Computed values

Formula, Space group, Functional, Result, measured
As4Zn, P2_1/c, DFT-r2SCAN, formation energy from the elements -0.06 eV/atom, -
C22H8F8I4, P-1, r²SCAN+rVV10, dNN(C–H) 1.08 Å; dNN(C–F) 1.33 Å; C–C nearest-neighbor distance 1.37 Å; dNN(C–I) 2.07 Å, -
AuMg5Pd6, Immm, DFT-r2SCAN, DOS at the Fermi level (SOC included) 0.20 per eV per atom, -
C2Cr4GeSi, P-6m2, DFT-r2SCAN, electron occupation of the 3p subshell per silicon atom 2.7; Si 3p-band center vs. EF (occupied states) -3.99 eV; electron occupation of the 2p subshell per carbon atom 3.3; C 2p-band center vs. EF (occupied states) -4.74 eV, -
Cr4MoZr, F-43m, DFT-r2SCAN, unscreened Drude plasma energy 2.88 eV; energy of the lowest-lying plasmon 10.49 eV; solar-weighted absorptance of an optically thick sample 37 %; visible light transmission (VLT) through a 10 nm film 10 %; average interband dielectric loss factor ε″ over the 800–2500 nm band 47, -
RbCo2Se3, Cmcm, DFT-r2SCAN, dNN(Co–Se) 2.31 Å; dNN(Rb–Se) 3.54 Å, -
Sn2Sr, P-3m1, DFT-r2SCAN, DOS at the Fermi level (SOC included) 0.08 per eV per atom, -
CuSn8Y4, Pmm2, DFT-r2SCAN, interband contribution to ε2 at 0.5 eV 73; interband contribution to ε2 at 0.75 eV 46; interband contribution to ε2 at 1 eV 33; interband contribution to ε2 at 1.25 eV 33; interband contribution to ε2 at 1.5 eV 24; interband contribution to ε2 at 2 eV 20, -
LaRh2Si, Cmcm, DFT-r2SCAN, interband contribution to ε2 at 3 eV 14; interband contribution to ε2 at 5 eV 7.2, -
Cl5Cs4In, I4, DFT-HSE06, calculated band gap Eg 4.38 eV, -
magnesium metagermanate, Pbca, DFT-HSE06, calculated band gap Eg 4.99 eV, "optical gap = 5.68 eV (polycrystal, 295 K, diffuse reflectance)"
C2H6KO6P, P2_1/c, r²SCAN+rVV10, electron occupation of the 3p subshell per potassium atom 6.0; occupied K 3p band center relative to the valence band maximum -10.51 eV; electron occupation of the 1s subshell per hydrogen atom 0.5; occupied H 1s band center relative to the valence band maximum -5.76 eV; electron occupation of the 2p subshell per carbon atom 2.5; occupied C 2p band center relative to the valence band maximum -4.48 eV, -
FrTe2Tl, I4/mcm, r²SCAN+rVV10 shifted to the HSE06 gap, calculated E_onset − Eg 0.97 eV; direct absorption edge (α = 10 μm⁻¹) 2.06 eV; α at 589 nm (direct transitions only) 14 per μm; photovoltaic efficiency limit of a 0.5 μm film from direct optical transitions 10.1 %, -
O8Rb3SnTl3, R-3m, r²SCAN shifted to the HSE06 gap, calculated E_onset − Eg 0.71 eV; direct absorption edge (α = 10 μm⁻¹) 3.62 eV; α at 589 nm (direct transitions only) 0.00 per μm; photovoltaic efficiency limit of a 0.5 μm film from direct optical transitions 5.4 %, -
Br4HIr, C2/c, r²SCAN + spin-orbit coupling, r2SCAN+SOC band gap 1.87 eV, -
C12H12F4O8Zn, P-1, r²SCAN+rVV10, B0 17 GPa, -
Ge2NdNi2, I4/mmm, DFT-r2SCAN, modulus of rigidity (G) 54.6 GPa; elastic modulus 143 GPa; Poisson's ratio σ 0.31; density 8.11 g cm⁻³; bulk modulus of elasticity 122 GPa; elastic anisotropy (universal index) 0.22, -
Cd2Ge2As3P, C2, r²SCAN+rVV10, C11 107 GPa; C12 52.9 GPa; C13 36.8 GPa; C22 101 GPa; C23 52.0 GPa; C33 112 GPa, -
AsBa3Pt, P2_1/c, r²SCAN+rVV10, N_5d(EF) of Ba in states/(eV·Ba atom) 0.45; N_5d(EF) of Pt in states/(eV·Pt atom) 0.064; N_4s(EF) of As in states/(eV·As atom) 0.013; N_4p(EF) of As in states/(eV·As atom) 0.21, -
YRhCu, P-6m2, DFT-r2SCAN, electron occupation of the 4d subshell per yttrium atom 1.9; Y 4d-band center vs. EF (occupied states) -2.63 eV; electron occupation of the 4d subshell per rhodium atom 8.6; Rh 4d-band center vs. EF (occupied states) -2.28 eV; electron occupation of the 3d subshell per copper atom 9.7; Cu 3d-band center vs. EF (occupied states) -3.15 eV, -
BaHAsO4·H2O, Pbca, DFT-r2SCAN, electron occupation of the 5p subshell per barium atom 5.9; occupied Ba 5p band center relative to the valence band maximum -9.71 eV; electron occupation of the 1s subshell per hydrogen atom 0.4; occupied H 1s band center relative to the valence band maximum -6.28 eV; electron occupation of the 4s subshell per arsenic atom 0.5; occupied As 4s band center relative to the valence band maximum -7.78 eV, -
IPb2S4U, C2/m, r²SCAN+rVV10 shifted to the HSE06 gap, refractive index n (λ → ∞) 2.79; high-frequency dielectric constant 7.79; n at 589 nm 3.17; long-wavelength birefringence 0.473; 589 nm birefringence 0.587; direct absorption edge (α = 1 μm⁻¹) 1.97 eV, -
Br7RbSr3, C2/m, r²SCAN+rVV10, conduction-band effective mass along the [10−1] axis 0.34 m0; conduction-band effective mass normal to that direction 0.39 m0, -
Ba6NiPt2, C2/m, r²SCAN+rVV10, volume-normalized absorption cross section of a small nanosphere in water (400–700 nm) 33 μm²/μm³; volume-normalized absorption cross section of a small nanosphere in water (700–1350 nm) 10 μm²/μm³, -